Simulation summary

According to SevenNet-0 (machine-learned potential), Cu<sub>2</sub>MnZrS<sub>4</sub> (copper manganese zirconium sulfide) (No. 42) has a mean atomic volume of 20.5 Å3/atom.
At the HSE level, Mg<sub>3</sub>BeN<sub>2</sub>O (No. 123) shows a calculated min. direct gap of 2.554 eV.
At the non-SCC DFTB (tight binding) level, SiO<sub>2</sub> (No. 9) (under biaxial strain of +1.6% in the (010) plane) shows a mean atomic volume of 14.7 Å3/atom. In experiments on unstrained SiO2 (Cc), the volume is 14.74 Å³/atom (diffraction).
At the HSE level, AuInS<sub>2</sub> (gold indium sulfide) (No. 122) shows a mean atomic volume of 24.2 Å3/atom.
According to HSE12, ZrGe (zirconium germanide) (No. 63) (under biaxial strain of -1.5% in the (001) plane) has a lowest optical phonon frequency at Γ (imaginary shown as negative) of 109.4 cm^-1.
At the PET-MAD-S 1.6 (machine-learned potential) level, In4Al2NSbAs4 (Pm) (+1% uniaxial strain along [100]) shows a lowest optical phonon frequency at Γ (imaginary shown as negative) of 33.31 cm^-1.
According to GGA-PBEsol, MgCdSn2P4 (I-4) has a Debye temperature from elastic constants of 294.6 K.
At the PET-OMat-S (machine-learned potential) level, TiAg (Pmma) (-1.2% biaxial strain in the (010) plane) (remark: without LO-TO splitting) shows a highest-frequency Γ mode without LO–TO splitting of 214 cm^-1.